Q: What does PBE give for ScTi2B6 (space group P6/mmm)?
A: The volume per atom is 9.0 Å^3/atom.

Task: estimate the r2SCAN+D4 result for N2Se2S4O4 (space group P1, triclinic).
Answer: volume per atom 18.2 Å^3/atom

Q: What does r²SCAN give for SmMo2Al4 (space group I4/mmm)?
A: The volume per atom is 17.5 Å^3/atom.

Q: What does PBEsol give for Zr6CuSn (space group Fm-3m, cubic)?
A: The volume per atom is 20.4 Å^3/atom.

Q: What does r²SCAN give for CsPb (space group P42/n, tetragonal)?
A: The volume per atom is 62.7 Å^3/atom.

Task: estimate the r²SCAN result for KAgF3 (space group I4/mcm, tetragonal).
Answer: volume per atom 16.1 Å^3/atom
As measured, KAgF3 (Cmmm) has a volume of 16.10 Å³/atom (diffraction).

Q: What does HSE06+D3 give for Sr2NbMoO6 (space group I4/m)?
A: The volume per atom is 12.6 Å^3/atom.

Q: What does PBE give for LaI2 (space group I4/mmm, tetragonal)?
A: The volume per atom is 41.5 Å^3/atom.
In the lab, it shows a volume of 35.81 Å³/atom (diffraction).

Task: estimate the r²SCAN result for CuZn2GaSe4 (space group I-4, tetragonal).
Answer: volume per atom 22.3 Å^3/atom

Q: What does r2SCAN+rVV10 give for RaBaSiSeS3 (space group Pnma, orthorhombic)?
A: The volume per atom is 28.2 Å^3/atom.

Q: What does PBE give for ThCr2Si2-type SrCo2P2?
A: The volume per atom is 16.6 Å^3/atom.
Measurements on it find a volume of 16.71 Å³/atom (diffraction).

Task: estimate the PBE result for spinel ZnGa2O4.
Answer: volume per atom 10.8 Å^3/atom

Q: What does HSEsol give for ThTe2Se (space group P21/m, monoclinic)?
A: The volume per atom is 32.3 Å^3/atom.

Task: estimate the r2SCAN+U result for Ba4Fe3O10 (space group C2/m, monoclinic).
Answer: volume per atom 14.5 Å^3/atom

Q: What does PBE give for D022 HfGa3 (space group I4/mmm, tetragonal)?
A: The volume per atom is 17.3 Å^3/atom.
When it is measured, the volume is 17.01 Å³/atom (diffraction).

Q: What does r2SCANh give for LaTiO3Br (space group C2/m, monoclinic)?
A: The volume per atom is 17.5 Å^3/atom.